Simulation summary

crystal  space group  system  functional  remark  result  lab value
Pd6InSb  P-6m2  -  DFT (r2SCAN)  -  volume per atom 16.1 Å^3/atom  -
Rb2PdCl3I  Amm2  -  LAK  -  CBM effective mass 0.79 m_0  -
Ag2CO3  P21/m  Bi substituting for Ag, 1 in 12  hybrid DFT (HSE06)  -  calculated largest energy gap near the Fermi level 1.683 eV; calculated ε(lowest unoccupied) − ε(highest occupied) 1.683 eV  undoped Ag2CO3 (monoclinic, P21/m): band gap 2.5 eV
triclinic Ti2Nb4CN5  P1, triclinic  -  DFT (r2SCAN)  -  N(E) within ~0.4 eV of EF 0.418 states/eV per atom  -
In2TiO5  Cmcm  neutral Ti vacancy, 32-atom cell, from the pure elements  hybrid DFT (HSE06)  -  ΔEf 12.83 eV  -
LiScTiRuO6  P21  -  SevenNet-l3i5 (machine-learned potential)  -  formation energy per atom -2.36 eV/atom  -
trigonal BaYPt2P2  P-3m1, trigonal  (11-20) facet, 6.2-Å-thick slab  DFT (r2SCAN)  -  N(E) within ~0.2 eV of EF 0.767 states/eV per atom  -
tetragonal CaLa2Zn  P4/mmm, tetragonal  neutral V_Zn, 32-atom supercell, referenced to the pure elements  DFT-PBEsol  -  ΔEf 1.32 eV  -
triclinic La6As2P3Se  P-1, triclinic  Si_As, 1 out of 6  r2SCAN+SOC  doubtful: the average over energy may be far from the value at the Fermi level itself, and can even change the other way  N(E) within ~0.4 eV of EF 0.191 states/eV per atom  -
orthorhombic chromium sulfide chloride  Pmmn, orthorhombic  2D form, 1 layer thick  hybrid DFT (HSE06)  -  calculated energy gap 1.92 eV  -
HgZn5S3Se3  Pm  neutral S-on-Se antisite (site 3 of 3), 24-atom cell, from the pure elements  r2SCAN+SOC  doubtful: it includes the strain energy of another functional's geometry  ΔEf -0.23 eV  -
LiSr2RuO6  I4/m  -  hybrid DFT (HSE06)  -  magnetic moment per atom 0.10 μB/atom  -
monoclinic Rb2VF2Cl4  C2/m, monoclinic  (1 1 0) facet, 5.6-Å-thick slab  hybrid DFT (HSE06)  -  magnetic moment per atom 0.11 μB/atom  -
tetragonal BPSe4  I-4, tetragonal  neutral P_i, 30 atoms/cell  WC  doubtful  net spin magnetic moment per cell 0.328 Bohr magnetons; maximum local spin moment 0.038 Bohr magnetons  -
reidite (ZrSiO4)  I41/a  Ge substituting for Si, 1 in 8  hybrid DFT (HSE06)  -  cell parameter a 4.746 Å; unit-cell parameter c 10.50 Å; mean dopant-site bond length (CN = 4) 1.750 Å; ΔV_atom/V_atom 0.823 %  -
orthorhombic Sb4S3Se3  Pmc2_1, orthorhombic  -  DFT (LDA)  -  calculated energy gap 0.85 eV  Sb4S3Se3 (alloy, Pnma): band gap 1.33 eV (nanostructure, optical absorption)
In2AsSb  C2/m  (100) surface, 13.5 Å film  hybrid DFT (HSE06)  -  N(E) within ~0.2 eV of EF 0.410 states/eV per atom  -
trigonal Mg2B  P-3m1, trigonal  -  rev-vdW-DF2  -  N(E) within ~0.4 eV of EF 0.274 states/eV per atom  -
tetragonal Rb2HfClBr5  I4mm, tetragonal  Te_Br (5-fold site), 1 out of 20  hybrid DFT (HSE06)  doubtful: the cell's symmetry or starting geometry may have kept it from a lower structure  calculated largest energy gap near the Fermi level 1.698 eV; calculated ε(lowest unoccupied) − ε(highest occupied) 1.489 eV  -
MgLa2  P4/mmm  (110) surface, 7.9 Å film  SG4  -  N(E) within ~0.2 eV of EF 1.341 states/eV per atom  -
cubic CaYAgIn  F-43m, cubic  neutral V_Ag, 32-atom supercell, referenced to the pure elements  SCAN+rVV10  doubtful: it includes the strain energy of another functional's geometry  ΔEf 1.24 eV  -
orthorhombic Hg2ZnS3  Cmc2_1, orthorhombic  (0 1 0) facet, 10.5-Å-thick slab  DFT-PBEsol  -  electron affinity χ 4.77 eV  -
Zr5Al3N  P63/mcm  Ge substituting for Al, 1 in 12  DFT (r2SCAN)  -  substitution energy -1.17 eV  -
orthorhombic germanium(IV) sulfide  Fdd2, orthorhombic  (0 1 0) facet, 20.7-Å-thick slab  PBEsol+D3(BJ)  doubtful: it includes the strain energy of another functional's geometry  surface energy 0.39 J m-2  -